DFT results

formula, symmetry, case, theory, remark, result, measured
GaAlP2, P3m1, -, MS2, -, V/N 20.3 Å³ per atom, -
gallium(III) arsenide (GaAs), F-43m, lattice parameters set to GaP values, GGA-PBEsol, -, static dielectric constant 13.3, "unstrained GaAs (F-43m): static permittivity 12.9 (4 K, infrared optical data)"
Ga2AlAs3, P3m1, uniaxial [11-20] strain of +2%, MACE-MPA-0 (machine-learned potential), without LO-TO splitting, top zone-centre optical mode 331 cm⁻¹, -
LaRh3B2, P6/mmm, -, r²SCAN, -, enthalpy of formation -0.72 eV/atom, -
CoPdF4, Cmmm, "biaxial ε∥ = +1.5%, (001) plane", GGA-PBE, -, V/N 13.4 Å³ per atom, -
Hf3ZrO8, I-42m, "biaxial ε∥ = -1.5%, (100) plane", GGA-PBE, doubtful, strain energy Es 6.849 meV per atom, -
SrCa2F6, P-3m1, "biaxial ε∥ = -1.2%, (0001) plane", GGA-PBE, -, theoretical smallest direct gap 7.104 eV, -
Mg2LiNi3In2, P-4m2, -, GGA-PBEsol, doubtful: the cell isn't fully relaxed, total DOS at the Fermi energy 0.479 states/eV per atom, -
tetragonal CuZr2, -, -, DFT-LDA, -, V/N 18.2 Å³ per atom, volume 19.33 Å³/atom (diffraction)
Zn2SnSiO6, R3, "biaxial ε∥ = +2.4%, (0001) plane", rigid-ion Morse (force field), -, V/N 10.5 Å³ per atom, -
magnesium silicon arsenide (MgSiAs2), Pna21, -, PET-OMAD-S (machine-learned potential), -, lowest zone-centre optic mode frequency (negative when imaginary) 53.67 cm⁻¹, -
gold (Au), I4/mmm, -, SevenNet-l3i5 (machine-learned potential), -, stiffness matrix element C11 111.5 GPa; stiffness matrix element C12 120.3 GPa; stiffness matrix element C13 121.7 GPa; stiffness matrix element C33 217.9 GPa; stiffness matrix element C44 22.11 GPa, -